Computed values

Q: What does SevenNet-l3i5 (machine-learned potential) give for cubic perovskite CaSnO3 (Pm-3m)?
A: The atomic volume is 13.4 Å^3/atom.
Measurements on it find a volume of 12.28 Å³/atom (diffraction).

Q: What does PBEsol+D3 give for trigonal Zn3SeTe2 (P3m1, trigonal)?
A: The θD^el is 218.9 K.

Q: What does DFT (PBE) give for a sheet of HfZrS4 (+6% biaxial strain in its plane)?
A: The calculated smallest valence-to-conduction band gap at the same k-point is 1.673 eV.

Q: What does DFT (PBEsol) give for trigonal scandium indium gallium oxide ScInGa2O6 (P3m1, trigonal)?
A: The GH is 56.50 GPa, the Hill Young's modulus EH is 153.3 GPa, the C11 is 263.0 GPa, the C12 is 195.7 GPa and the C13 is 105.6 GPa.

Q: What does DFT (PBEsol) give for V2CO (R-3m) (+2% biaxial strain in the (0001) plane, other dimensions held)?
A: The electronic DOS g(EF) is 0.558 states/eV per atom, the average electron speed at the Fermi level is 3.845 10⁵ m/s, the ΔE vs. the undeformed cell is 13.58 meV per atom and the average in-plane normal stress (+ tensile, − compressive) is 11.86 GPa.

Task: estimate the DFT (r2SCAN) result for a two-dimensional (2D) nanosheet of thallium gallium sulfide TlGaS2 (under an in-plane biaxial strain of +2%) (remark: doubtful).
Answer: ionization energy 7.02 eV

Task: estimate the r2SCAN+D3(BJ) result for PtAs2 (P-3m1).
Answer: mass per unit volume 10.52 g/cm³, average distance from each atom to its closest neighbor 2.519 Å, unit-cell edge length a 3.598 Å, unit-cell edge length c 4.857 Å and ⟨d⟩ from the As site to its 3 NNs 2.519 Å
In the lab, PtAs2 (sperrylite, Pa-3) shows a density of 10.58 g/cm³ (298 K).

Q: What does HSE06@PBE give for tetragonal lutetium tantalum oxide LuTaO4 (P-4m2, tetragonal)?
A: The calculated smallest valence-to-conduction band gap at the same k-point is 5.049 eV.